## bixbyite yttrium oxide
r²SCANh results
lattice constant a: 10.594 Å
experiment: a = 10.6 Å (bixbyite, phase in directionally solidified NiO-Y2O3 eutectic, X-ray diffraction)

## eta-AuSn4 (Ccce)
revPBE results
lattice constant a: 6.725 Å
lattice constant b: 11.984 Å
lattice constant c: 6.685 Å
experiment: a = 6.547, b = 11.757, c = 6.496 Å (X-ray diffraction, on the paper's own axes)

## Ba2HgS5 (Pnma)
PBEsol results
lattice constant a: 12.059 Å
lattice constant b: 8.551 Å
lattice constant c: 8.285 Å
experiment: a = 12.19, b = 8.677, c = 8.371 Å (293 K, diffraction, on the paper's own axes)

## Cu3Au-type PdCu3
MS2 results
lattice constant a: 3.655 Å
experiment: a = 3.7 Å (L1_2 (AuCu3 type), composition approximate)

## orthorhombic calcium stannate (CaSnO3) (Pnma)
PBE0 results
lattice constant a: 5.672 Å
lattice constant b: 7.887 Å
lattice constant c: 5.509 Å
experiment: a = 5.681, b = 7.906, c = 5.532 Å (diffraction, on the paper's own axes)

## tetragonal Ti2Ag (I4/mmm)
RPBE results
lattice constant a: 2.973 Å
lattice constant c: 12.166 Å
experiment: a = 2.95 Å (MoSi2 type (C11b))

## antifluorite magnesium plumbide
SCAN results
lattice constant a: 6.819 Å
experiment: a = 6.836 Å (300 K)

## marcasite-type RuP2 (Pnnm)
vdW-DF-cx results
lattice constant a: 5.120 Å
lattice constant b: 5.889 Å
lattice constant c: 2.873 Å
experiment: a = 5.117, b = 5.891, c = 2.871 Å (diffraction, on the paper's own axes)

## wolframite-type manganese tungstate
LDA results
lattice constant a: 4.613 Å
lattice constant b: 5.601 Å
lattice constant c: 4.921 Å
cell angle β: 90.83 degrees
experiment: a = 4.823, b = 5.753, c = 4.992 Å (monoclinic wolframite, 1.5 K, diffraction, on the paper's own axes)

## γ-silver tungstate (Fd-3m)
vdW-DF3-opt2 results
lattice constant a: 9.347 Å
experiment: a = 9.35 Å (powder)

## monoclinic CASN (CaAlSiN3) (Cc)
AM05 results
lattice constant a: 9.866 Å
lattice constant b: 5.654 Å
lattice constant c: 5.035 Å
cell angle β: 90.13 degrees

## chalcopyrite silver indium selenide (I-42d)
SCAN results
lattice constant a: 6.126 Å
lattice constant c: 11.851 Å
experiment: a = 6.095, c = 11.69 Å (chalcopyrite, 298 K)